DFT results

Calculations on TiCl4 (space group P2/c) with vdW-DF-cx yield a V/N of 24.7 A^3/atom. When TiCl4 (P21/c) is measured, the volume is 29.62 Å³/atom (150 K, diffraction).
With PET-OMat-S (machine-learned potential), we obtain for CuNi3Sn2Bi (space group Cm) (+2% uniaxial strain along [001]) an E_strain of 1.191 meV per atom and a uniaxial stress (+ tensile, − compressive) of 1.012 GPa.
Calculations on ordered Mg0.5Zn0.5O (space group R-3m, #166) (+2.4% biaxial strain parallel to (0001)) with PBE+D3 yield a V/N of 10.2 A^3/atom.
Calculations on Si2CGe (space group P3m1, #156) with LDA+SOC (remark: doubtful: it includes the strain energy of another functional's geometry) yield a formation energy from the elements of 0.37 eV per atom.
With GGA-PBEsol, we obtain for VHfCa2O6 (space group P4/mmm, #123) a DOS(EF) of 0.303 states/eV per atom and an electron spin polarization in an energy window around EF of 81.98 %.
With PBE+rVV10L, we obtain for V3SnGe4 (space group P-43m, #215) (fixed SnSi3Ge4 cell) a computed E_gap of 0.00 eV.
Calculations on hexagonal GeSb4Te7 (space group P-3m1) (+1% biaxial strain in the (0001) plane, other dimensions held) with rev-vdW-DF2 yield a mean nearest-neighbour distance of 3.047 Å, a min. Ge–1NN distance of 3.022 Å and a longest Ge–neighbour distance in the first coordination sphere of 3.022 Å.
With r2SCAN meta-GGA, we obtain for wurtzite CdTe (space group P63mc) a V/N of 35.3 A^3/atom. As measured, CdTe (F-43m) has a volume of 34.01 Å³/atom (diffraction).
With PET-OMat-S+D3(BJ) (machine-learned potential), we obtain for Sr3AsBi (space group Pm-3m, #221) a formation energy from the elements of -0.84 eV per atom.
With PET-OMat-S (machine-learned potential), we obtain for NiPtSi2 (space group P4mm, #99) (ε_[100] = +2%, uniaxial) a V/N of 13.3 A^3/atom.
Calculations on ordered Sc0.25In0.75N (space group Pm-3m, #221) (ε_[111] = -2.4%, uniaxial) with PET-MAD-S 1.6 (machine-learned potential) (remark: without LO-TO splitting) yield a top zone-centre optical mode of 518 1/cm.
Calculations on Ni3PdSi4 (space group Pm, #6) with MACE-MPA-0 (machine-learned potential) yield a compression modulus of 159 GPa.
Calculations on Sn2GeSi (space group Pmm2) (-1% biaxial strain in the (001) plane) with DFT-LDA yield a V/N of 26.6 A^3/atom.
With PBE+D3(BJ), we obtain for WSeS (space group Cm, #8) (-1% biaxial strain parallel to (001)) a computed E_gap of 0.93 eV. Experimentally, WSeS (P3m1) has an optical gap of 1.89 eV (film, 1 layer, 4 K, reflectance contrast and photoluminescence).
Calculations on MgZnAl4Te8 (space group F-43m) with GGA-PBEsol yield a V/N of 27.8 A^3/atom.
Calculations on Cr4Mn3O6F6 (space group I-43m, #217) with r2SCAN meta-GGA yield a total magnetic moment per atom of 1.42 Bohr magnetons per atom.
Calculations on ZrGeO4 (space group Cmmm, #65) with GGA-PBE (remark: doubtful) yield a low-frequency dielectric constant of 26.8.
Calculations on BiSbTe3 (space group Cm) with r2SCAN+rVV10 (remark: doubtful) yield a density of electronic states g(E) within roughly 0.2 eV on either side of the Fermi level of 0.025 states/eV per atom.
Calculations on InBAsSb (space group Pmm2, #25) (at 3 gigapascals) with GGA-PBEsol yield a V/N of 21.5 A^3/atom.
Calculations on InP (space group Immm) with GGA-PBEsol yield a density of electronic states g(E) within roughly 0.4 eV on either side of the Fermi level of 0.482 states/eV per atom.
With RPBE, we obtain for Ta2S5 (space group Pmm2, #25) a density of electronic states g(E) within roughly 0.4 eV on either side of the Fermi level of 0.302 states/eV per atom.
Calculations on SnPbPSb (space group R3m, #160) with PBE+D3(BJ) yield a unit-cell edge length a of 4.299 Å, a lattice constant c of 26.93 Å, a D_calc of 5.531 g/cm³ and a mean nearest-neighbour distance of 2.648 Å.
Calculations on TlAlPAs (space group Pmm2) with PET-OMat-S (machine-learned potential) (remark: without LO-TO splitting) yield a top zone-centre optical mode of 385 1/cm.
With GGA-PBE, we obtain for γ′-Fe4C (space group Pm-3m, #221) ((001)-plane biaxial strain: +3%, cell clamped out of plane) (remark: doubtful) an E_strain of 26.28 meV per atom.